Simulation summary

When tetragonal Tl4BaTe3 [I4/mcm] is calculated with r2SCAN+rVV10, the heat of formation is -0.8 eV atom⁻¹. We ran PBE on tetragonal Re2Si [I4/mmm] and found that its heat of formation is -0.2 eV atom⁻¹. When AgCuSe [Cmcm] is calculated with AFQMC on cohesion (with the RPA's size correction), the AFQMC cohesive energy is 3.10 eV atom⁻¹ and the correlation share of E_coh is 56 %. When rhombohedral Ge3As2Te3 [R3m] is calculated with r2SCAN+D4, the average volume per atom is 27 Å³/atom. When tetragonal LiCu2F6 [P4_2/mnm] is calculated with r2SCAN, the largest atom-resolved magnetic moment is 1.07 μ_B and the spontaneous magnetization is 0.00 T. When tetragonal BaNiSiP2 [I-4m2] is calculated with r2SCAN, the heat of formation is -0.6 eV atom⁻¹. When GdLuN2 [R-3m] is calculated with PBE, the shear modulus is 120.5 GPa and the Young's modulus (Y) is 288 GPa. We ran r2SCAN on tetragonal Si [P4_32_12] and found that its magnetization M is 0.0 μ_B/atom. We ran r2SCAN on tetragonal Cu2InGaTe4 [I-4] and found that its density is 5.92 g/cm³, its energy above the convex hull of competing phases is 4 meV/atom and its cohesive energy per atom is 3.11 eV atom⁻¹. When SrBrCl [P3m1] is calculated with HSE06+D3, the magnetization M is 0.0 μ_B/atom. When Cd2MnO3 [P31m] is calculated with r2SCAN+U, the magnetization M is 0.0 μ_B/atom. We ran HSE06 on cubic NbOsSb [F-43m] and found that its theoretical band-gap energy is 0.9 eV. When Ag2NiCl4 [Cmmm] is calculated with r2SCAN+U, the heat of formation is -0.8 eV atom⁻¹. When tetragonal BaSrHf2N4 [P4mm] is calculated with G0W0@r2SCAN (with r2SCAN's spin-orbit coupling added), the theoretical min. direct gap (G0W0, incl. SOC) is 2.52 eV and the theoretical E_g,dir − E_g (G0W0+SOC) is 0.01 eV. We ran HSE06 on Pd2BrCl3 [P-1] and found that its theoretical band-gap energy is 2.1 eV. We ran PBE on orthorhombic BrCl3 [Immm] (spin-restricted) and found that its average volume per atom is 41 Å³/atom. When triclinic Ca5Fe3O12 [P-1] is calculated with r2SCAN+U, the density is 4.06 g/cm³. We ran r2SCAN+rVV10 on cubic Li2BeF4 [Fd-3m] and found that its heat of formation is -3.4 eV atom⁻¹. In the lab, Li2BeF4 (hexagonal, R-3) shows a formation enthalpy of -2272.7 kJ/mol (298 K). We ran PBE on tetragonal Na2Ge [P4/nmm] and found that its heat of formation is 0.1 eV atom⁻¹. We ran r2SCAN on cubic Co3Ga [Fm-3m] and found that its heat of formation is -0.1 eV atom⁻¹. When rhombohedral ScTaCo2Sb2 [R3m] is calculated with PBE, the density is 8.98 g/cm³, the energy above the convex hull of competing phases is -118 meV/atom and the cohesive energy per atom is 5.20 eV atom⁻¹. When orthorhombic AgBaScSe3 [Cmcm] is calculated with r2SCAN+rVV10, the heat of formation is -1.7 eV atom⁻¹. We ran r2SCAN on rhombohedral TlTaS3 [R3m] and found that its average volume per atom is 23 Å³/atom. As measured, TlTaS3 (Pnma) has a volume of 22.97 Å³/atom (diffraction). When monoclinic NdMoBO6 [P2_1] is calculated with r2SCAN+rVV10 (remark: 4f moments left out), the magnetization M is 0.0 μ_B/atom.